| crystal | symmetry | case | functional | remark | calculated band gap [eV] | expt. |
|---|---|---|---|---|---|---|
| YTaN₂O | Pmc2₁, No. 26 | at 20 GPa | DFT-HSE06 | - | 1.79 | YTaN2O (alloy, Pnma) at ambient pressure: band gap = 2.1 eV (diffuse reflectance) |
| In₄Hf₂SnO₁₂ | P1, No. 1 | - | DFT-HSE06 | - | 3.74 | - |
| Pb2NbN3 | C2/c | - | HSE03 | - | 1.81 | - |
| Pb₂Cd₃SnS₆ | P3m1, No. 156 | on the lattice of Pb2Cd3SnSe6 | M11 | doubtful: a control may not isolate what it is meant to, or may not be quite as described | 5.44 | - |
| In₅GaAs₄Sb₂ | Pmm2, No. 25 | - | rMGGAC | doubtful: the run may have ended in a false, metastable or unconverged electronic or spin state | 0.89 | - |
| SnGe3P4 | C2/m | - | vdW-DF2 | - | 0.00 | - |
| CuAgCdSiSe₂Te₂ | C2, No. 5 | - | B1WC | - | 1.08 | - |
| Zn₄SbP₃I₄ | Cm, No. 8 | - | HSE06+D3(BJ) | - | 0.60 | - |
| LaLuSi₂ | Amm2, No. 38 | - | DFT-HSE06 | - | 0.00 | - |
| Rb₂MnH₄ | I4/mmm, No. 139 | on the lattice of Rb2MgH4 | DFT (LDA) | - | 0.00 | - |
| Mo3Ru2Cu3 | R32 | - | DFT-HSE06 | - | 0.00 | - |
| Co2AlSi2 | P-3m1 | - | DFT-HSE06 | - | 0.00 | - |
| WSe₂ | P-6m2, No. 187 | +5.4% shear strain between [11-20] and [1-100] | DD-RSH-CAM | - | 1.61 | unstrained WSe2 (2H, P63/mmc): band gap = 1.3 eV (time-resolved ARPES) |
| BaSrIrO₄ | Cmmm, No. 65 | - | WC | - | 0.00 | - |
| HgO | P3221 | +2% uniaxial strain along [11-20] | DD-PBE0 | - | 2.84 | unstrained HgO (montroydite, Pnma): band gap = 1.9 eV |
| Ti₆RuTeSe | P-6, No. 174 | - | DFT (LDA) | - | 0.00 | - |
| GaAlBSb₃ | Cm, No. 8 | - | GW (G0W0@r2SCAN) | - | 0.66 | - |
| SiO₂ | P2₁/c, No. 14 | -3% biaxial strain in the (001) plane | DFT-HSE06 | - | 7.60 | unstrained SiO2 (phase not stated): band gap = 8.95 eV |
| Ti₃C₂As | P6₃/mmc, No. 194 | -1% biaxial strain in the (10-10) plane | DFT-HSE06 | - | 0.00 | - |
| HfPtSe2Te2 | P3m1 | on the lattice of TiPtSe2Te2 | HSE06+D3(BJ) | - | 0.00 | - |
| Ta2Ti3C2N3 | P3m1 | - | DFT-r2SCAN | - | 0.00 | - |
| MnNiPt₆ | I4/mmm, No. 139 | - | DFT-PBEsol | - | 0.00 | - |
| ordered SrTa₀.₅Nb₀.₅NO₂ | P4cc, No. 103 | at 7.5 GPa | DFT (LDA) | - | 1.05 | - |
| CdCoAl4O8 | F-43m | - | DFT-HSE06 | - | 4.56 | - |